With GW (G0W0 from HSE06), we obtain for Ca2Ga2O5 (space group #46) (+2% (001) biaxial strain) a calculated lowest direct bandgap of 4.395 eV.
Calculations on Au2CaGeS2Se2 (space group #5) with LDA yield a calculated lowest direct bandgap of 1.290 eV.
With GW (G0W0 from HSE06), we obtain for La4O12Ti3 (space group #148) (+0.8% (0001) biaxial strain) a calculated lowest direct bandgap of 4.930 eV. When La4O12Ti3 (R-3) is measured, the optical gap is 3.9 eV (at an unstated temperature, from a diffuse-reflectance Tauc plot, on a powder).
With HSE06, we obtain for CsYCdCl6 (space group P312) a calculated lowest direct bandgap of 5.578 eV.
With DD-PBE0, we obtain for CsSrCO3F (space group P-6m2) (-2% biaxial strain in the (11-20) plane) a calculated lowest direct bandgap of 8.194 eV.
Calculations on AgCu7O4 (space group #12) with vdW-DF-cx yield a calculated lowest direct bandgap of 0.473 eV.
With HSE06, we obtain for Ba4Ge3O12Sn (space group #1) (-2% (001) biaxial strain) a calculated lowest direct bandgap of 4.714 eV and a mean in-plane stress σ∥ (positive = tensile) of -2.190 GPa.
With B3LYP, we obtain for S2SeZn3 (space group #115) a calculated lowest direct bandgap of 3.130 eV and a median energy of optical transitions of 7.379 eV.
With PBE0-1/3, we obtain for Mo2S5Te3W2 (space group #156) (uniaxially strained by -2.4% along [11-20]) a calculated lowest direct bandgap of 2.319 eV.
With r2SCAN, we obtain for O6PbSnTi2 (space group #38) (uniaxially strained by -1.5% along [100]) a calculated lowest direct bandgap of 1.602 eV.
With vdW-DF-C09, we obtain for Cs3KO6Rb2 (space group #44) a calculated lowest direct bandgap of 1.742 eV.
With r2SCAN+rVV10, we obtain for Li2Si3O7 (lithium trisilicate) (space group #57) (uniaxially strained by -1.6% along [100]) a calculated lowest direct bandgap of 6.010 eV.